Simulation summary

With r²SCAN+rVV10, we obtain for K4CeU3S8 (R-3m) a magnetisation of 0.27 T and a spin polarisation at Fermi level of 100 %.
With DFT (r2SCAN), we obtain for Ca2Pd2In (C2/c, #15) a bulk modulus of 64 GPa.
Calculations on KNaBa2I6 (R3, #146) with r²SCAN+rVV10 yield a nearest neighbours (Na–I) of 3.19 Å, a nearest neighbours (K–I) of 3.38 Å and a nearest neighbours (Ba–I) of 3.40 Å.
With DFT (r2SCAN), we obtain for Tl4CaPu3O12 (Im-3m, #229) a magnetisation of 0.22 T.
Calculations on CaAgIn (P-62m, #189) with DFT (r2SCAN) yield a reflectance (450 nm) of 55 %, a reflectance (550 nm) of 67 %, a reflectance (633 nm) of 72 % and a reflectance (650 nm) of 71 %.
Calculations on Sr2AgGa4Al3 (P-4m2, #115) with DFT (r2SCAN) yield a resistivity times mean free path along worst axis of 29.6 ×10⁻¹⁶ Ω m².
Calculations on Rb4Au2BiP (Amm2, #38) with r²SCAN+rVV10 yield a calculated band gap of 1.30 eV.
Calculations on La2NpO6 (C2/m, #12) with r²SCAN+U yield a calculated least direct gap of 1.15 eV and a calculated band gap with spin-orbit coupling of 0.77 eV.
With DFT (r2SCAN), we obtain for α-osmium tetraphosphide an electron density of states mass of 0.56 m_e, an effective density of conduction states at 300 K of 1.1e+19 per cm³, a distance to the next conduction band of 0.78 eV, a hole mass of 0.65 m_e, a hole density of states mass of 2.2 m_e and an effective density of valence states at 300 K of 8e+19 per cm³.
Calculations on Mg2Rh3Ga (Cmmm, #65) with DFT (r2SCAN) yield a volume of 14.2 Å³/atom.
With hybrid DFT (HSE06), we obtain for chromium dichloride (Pnnm, #58) a sizes of the largest moments within atomic spheres (Cr) of 3.45 μB. Measurements on it find an ordered moment of 3.68 μB (for Cr, 4.2 K).
Calculations on LaPt2Al3 (P6/mmm, #191) with DFT (r2SCAN) yield an electrons per atom (filled shells, Al 3p) of 2.2 and a band centre from the Fermi level (filled shells, Al 3p) of -3.61 eV.
With DFT (r2SCAN), we obtain for PdPtAu (C2/m) a states at the Fermi level per eV per atom of its element (Pd 4d) of 0.95, a states at the Fermi level per eV per atom of its element (Pt 5d) of 1.30 and a states at the Fermi level per eV per atom of its element (Au 5d) of 0.26.
Calculations on V3Rh4Zn (Pmma, #51) with DFT (r2SCAN) yield a volume of 13.5 Å³/atom.
With r²SCAN+rVV10, we obtain for Rb3GaP2 (Ibam, #72) a volume of 31.4 Å³/atom. In experiments on Rb3GaP2 (Pbca), the volume is 34.77 Å³/atom (diffraction).
With r²SCAN+U, we obtain for Cs3Mn4P12O36 (Cm, #8) a nearest neighbours (P–O) of 1.48 Å, a nearest neighbours (Mn–O) of 1.91 Å and a nearest neighbours (Cs–O) of 3.07 Å.
With DFT (r2SCAN), we obtain for eta-Ti3NiAl2N a shear modulus of 135 GPa, a Young's modulus of 323 GPa, a Poisson ratio of 0.20, a density of 4.95 g/cm³, a hydrostatic bulk modulus of 177 GPa and a universal anisotropy index of 0.00.
With r²SCAN+U, we obtain for Rb3Hg2NiF9 (P-3m1, #164) an energy above hull of 5 meV/atom, a density of 5.88 g/cm³ and a formation energy with spin-orbit coupling of -2.331 eV/atom.
With r²SCAN+rVV10, we obtain for BaScSe3 (C2/m, #12) an elastic constant (C44) of 28.3 GPa, an elastic constant (C55) of 14.8 GPa, an elastic constant (C66) of 18.2 GPa, an elastic constant (C15) of -7.9 GPa, an elastic constant (C25) of 3.6 GPa and an elastic constant (C35) of 3.8 GPa.
Calculations on Cs5AtCl4 (I4/m) with r²SCAN shifted to the HSE06 gap + spin-orbit coupling yield a refractive index at long wavelengths of 1.64, an electronic permittivity of 2.68, a refractive index at 589 nm of 1.67, a birefringence at long wavelengths of 0.002, a birefringence at 589 nm of 0.002 and a Abbe number of 31.
With DFT (r2SCAN), we obtain for In2Ga8Al (P4/mmm, #123) a nearest neighbours (Ga–Al) of 2.68 Å, a nearest neighbours (Ga–Ga) of 2.75 Å and a nearest neighbours (In–Ga) of 3.00 Å.
With DFT (r2SCAN), we obtain for HfFeSn (Cmcm, #63) an electrons per atom (filled shells, Hf 5d) of 3.3, a band centre from the Fermi level (filled shells, Hf 5d) of -2.39 eV, an electrons per atom (filled shells, Fe 3d) of 6.9, a band centre from the Fermi level (filled shells, Fe 3d) of -2.30 eV, an electrons per atom (filled shells, Sn 5s) of 1.3 and a band centre from the Fermi level (filled shells, Sn 5s) of -8.54 eV.
With DFT (r2SCAN), we obtain for PdGaSn3 (C2/m, #12) a unscreened plasma energy of free electrons of 4.52 eV, a least unscreened plasma energy over polarisations of 3.66 eV, a lowest plasmon of 13.66 eV, a plasmonic quality −ε1/ε2 at 633 nm of 0.55, a sunlight absorbed by an opaque piece of 26 % and a daylight through a 10 nm film of 13 %.
Calculations on Pa2PI2 (P-3m1, #164) with hybrid DFT (HSE06) yield a calculated band gap of 0.00 eV.